At the SevenNet-l3i5 (machine-learned potential) level, In2Ga3AlN6 in Cm, #8 ((001) plane strained biaxially by +3%, remaining dimensions unchanged) shows an E_strain of 24.25 meV per atom and a ⟨σ_∥⟩ (tension positive) of 9.461 GPa.
At the PBE+U level, KEuHfNbO6 in F-43m, #216 (remark: doubtful) shows a directionally averaged hole effective mass (harmonic mean) of 2.697 m_e.
When RuO2 (P42/mnm) is measured, the volume is 10.45 Å³/atom (diffraction). According to GFN1-xTB (tight binding), pyrite-type ruthenium dioxide has an atomic volume of 9.7 Å³/atom.
At the SevenNet-0 (machine-learned potential) level, MgCdZrGeO6 in R3, #146 shows a c44 of 75.08 GPa, a Poisson's ratio (Voigt–Reuss–Hill average) of 0.302, a longitudinal sound speed in the polycrystalline material of 6.824 km/s, a v_t (polycrystal) of 3.631 km/s and a θ_D^el of 533.7 K.
At the WC level, CsCl-type ZrOs shows a density of electronic states g(E) within roughly 0.2 eV on either side of the Fermi level of 0.202 states/eV per atom, an average band velocity magnitude at E_F of 9.110 10⁵ m/s, a polarization-averaged intraband plasma energy of 4.956 eV and an orientation-averaged ρλ product of 17.88 10⁻¹⁶ Ω m².
At the DFT (LDA) level, Hf2W2NbN5 in Cm, #8 shows a density of electronic states g(E) within roughly 0.2 eV on either side of the Fermi level of 0.294 states/eV per atom.
According to PET-OMAD-S (machine-learned potential), NaInSTe in Pmm2, #25 (remark: without LO-TO splitting) has a highest Γ-point phonon frequency of 304 cm-1.
At the DFT (r2SCAN) level, cubic tungsten trioxide shows a Hill-averaged shear modulus G_H of 138.0 GPa, a Young's modulus (Voigt–Reuss–Hill average) of 350.9 GPa, a total energy with respect to the P4/ncc structure of 39.95 meV per atom, a Poisson's ratio (Voigt–Reuss–Hill average) of 0.272 and a longitudinal sound speed in the polycrystalline material of 7.910 km/s.